DFT results

At the DD-r2SCANH level, LiPF6 (R-3) shows an excess of the least direct gap over the band gap by DD-r2SCANH of 0.00 eV.

At the r²SCAN level, Rh3Mg6Gd (P6/mmm, #191) shows a theoretical band gap of 0.00 eV.

At the r2SCAN+rVV10 level, SnPt2Y (P63/mmc, #194) shows a formation energy of -1.08 eV per atom.

According to r²SCAN, Ni3Fe3Si2 (R3m, #160) has a bulk modulus of 209 GPa.

At the r2SCAN+rVV10 level, PbAsF7 (P-1, #2) shows a formation energy of -2.49 eV per atom.

At the r²SCAN level, LiCu2Sn (P63/mmc) shows a bulk modulus of 86 GPa.

According to r2SCAN+rVV10, Sn3Li2O7 (C2/m, #12) has a formation energy of -1.92 eV per atom.

At the HSE06 level, Be3H4ClF (P1, #1) shows a theoretical band gap of 6.63 eV.

According to PBE, Os3FeZr2 (R-3m, #166) has a density of 13.71 g/cm³, an energy above competing phases of 7 meV/atom, a cohesive energy of 7.46 eV/atom and a states at Fermi level of 1.08 per eV per atom.

At the r²SCAN level, RhCo2Fe2 (R-3m, #166) shows a net magnetic moment of 2.14 μB per atom.

At the r²SCAN level, MoTaSr2O6 (P21/m, #11) shows a formation energy of -2.97 eV per atom.

According to r²SCAN, Cu3Mn2O3F3 (P1) has a density of 5.09 g/cm³, an energy above competing phases of 108 meV/atom, a cohesive energy of 4.29 eV/atom and a states at Fermi level of 0.19 per eV per atom.

At the PBE level, CrV2N3 (R-3m) shows a density of 6.39 g/cm³, an energy above competing phases of 30 meV/atom, a cohesive energy of 6.04 eV/atom and a states at Fermi level of 0.33 per eV per atom.

At the r2SCAN+U level, FeNaOF2 (Pna21, #33) shows a volume of 11.4 Å³ per atom.

At the G0W0 with the Bethe-Salpeter equation (from r2SCAN) level, TaCsBr2Cl4 (C2/c, #15) (remark: estimated for the indirect exciton, with the direct one at 2.99 eV) shows a theoretical optical gap by G0W0 and the Bethe-Salpeter equation of 2.91 eV.

At the PBEsol level, CsCo2Se2 (I4/mmm) (remark: the magnetic order is undecided) shows a largest atomic moment of 0.75 μB, a magnetisation of 0.19 T, a size of the spin polarisation at Fermi level of 41 % and a lead of parallel spins over the best other order of 3 meV per magnetic atom. In experiments on it, the ordered moment is 0.52 μB (single crystal, for Co, SQUID-VSM magnetisation).

At the r2SCAN+U+rVV10 level, Mn2MgCs3Cl9 (R3m, #160) shows a net magnetic moment of 0.00 μB per atom.

At the the learned potential PET-MAD, at its own relaxed structure and not DFT's level, Y3NCl6 (P-1, #2) shows a volume in a learned potential, at its own relaxed structure of 24.67 Å³ per atom, a formation energy in a learned potential, at its own relaxed structures of -2.516 eV per atom and an energy above rivals in a learned potential, at its own relaxed structures of 20 meV per atom.

At the PBE level, VFe4Zn3C (P4/mmm) shows a volume of 11.8 Å³ per atom.

At the r2SCAN+U level, CrCsF6 (R-3, #148) shows a density of 3.70 g/cm³ and an energy above competing phases of -65 meV/atom.

At the r²SCAN level, IrRh3Gd2 (R-3m, #166) shows a formation energy of -0.76 eV per atom.

According to r²SCAN, Mn3LiTe4 (P-3m1, #164) has a net magnetic moment of 0.52 μB per atom.

At the r2SCAN+rVV10 level, NbNCl (Pmmn, #59) shows a formation energy of -1.40 eV per atom.

At the r²SCAN level, Mo2AlRbO8 (P-3, #147) shows a density of 3.61 g/cm³, an energy above competing phases of -20 meV/atom and a cohesive energy of 5.64 eV/atom.

At the HSE06 level, brannerite-type V2MnO6 shows a theoretical band gap of 1.98 eV. In experiments on it, the band gap is 1.31 eV (powder, diffuse reflectance).

According to r2SCAN+U, CoK3F6 (P-1, #2) has a volume of 15.2 Å³ per atom.

At the r²SCAN level, Ru5Ta3B2 (P4/mbm, #127) shows a net magnetic moment of 0.00 μB per atom.

At the r2SCAN+U level, AgFeF3 (Cmcm) shows a formation energy of -1.99 eV per atom.

At the PBE level, MnMgSiO4 (Pc, #7) shows a largest atomic moment of 3.94 μB, a magnetisation of 0.00 T and a lead of parallel spins over the best other order of -10 meV per magnetic atom.

At the r²SCAN level, BeScB (P63/mmc, #194) shows a formation energy of -0.40 eV per atom.

At the r²SCAN level, ZnSO4 (F-43m, #216) shows a volume of 19.7 Å³ per atom. Experimentally, ZnSO4 (Pnma) has a volume of 11.55 Å³/atom (diffraction).

At the HSE06 level, La2NbReN6 (P21) shows a theoretical band gap of 1.13 eV.